DFT results

PBE predicts that ZnCuSSe in P3m1, No. 156 ((10-10)-plane biaxial strain: +1%) has a volume per atom of 20.8 Å³ per atom. As measured, unstrained Ni3S4 (Fd-3m) has a volume of 16.05 Å³/atom (diffraction). PBEsol gives trinickel tetrasulfide in Fd-3m, No. 227 ((001)-plane biaxial strain: -2.4%) a volume per atom of 14.1 Å³ per atom. SevenNet-0 (machine-learned potential) gives PdCo₂Cu in P4mm, No. 99 an elastic tensor component C44 of 88.56 GPa, a ν_VRH of 0.341, a polycrystalline longitudinal sound velocity of 4.719 km s⁻¹, a polycrystalline transverse sound velocity of 2.316 km s⁻¹ and a Debye temperature from elastic constants of 335.5 K. Experiment gives MnSeO4 (β, ZnSO4 type, Pnma) an ordered moment of 4.95 μB (for Mn, 5 K, neutron diffraction). rev-vdW-DF2 predicts that manganese selenate in Ama2, No. 40 has a DOS within ~0.4 eV of EF of 0.271 states/eV per atom, a spin polarisation in the vicinity of the Fermi level of 75.96 %, a maximum atom-resolved spin moment of 2.440 Bohr magnetons and an energy relative to the Pnma phase of -117.3 meV per atom. PBEsol gives Co3Pd in Imm2 (spins alternating (100) planes) a DOS within ~0.4 eV of EF of 1.847 states/eV per atom and a maximum atom-resolved spin moment of 1.791 Bohr magnetons. r2SCAN gives ScNbCS in R3m (-2.4% uniaxial strain along [0001]) a unit-cell parameter a of 3.366 Å, a unit cell dimension c of 17.37 Å, a mass density of 5.317 g/cm³, an average nearest-neighbour interatomic distance of 2.330 Å, a shortest center-to-vertex distance in the S coordination polyhedron of 2.580 Å and a longest S bond length in the first coordination shell of 2.649 Å. PBEsol gives Al₄ZnMgSe₈ in F-43m, No. 216 a unit-cell parameter a of 10.65 Å, a mass density of 4.565 g/cm³ and an average nearest-neighbour interatomic distance of 2.507 Å. PBEsol predicts that ZrHf in Cm, No. 8 has a mass density of 10.16 g/cm³, an average nearest-neighbour interatomic distance of 3.103 Å, a unit-cell parameter a of 11.54 Å, a cell length b of 3.172 Å, a unit cell dimension c of 7.451 Å and an interaxial angle β in the conventional cell of 104.1 °.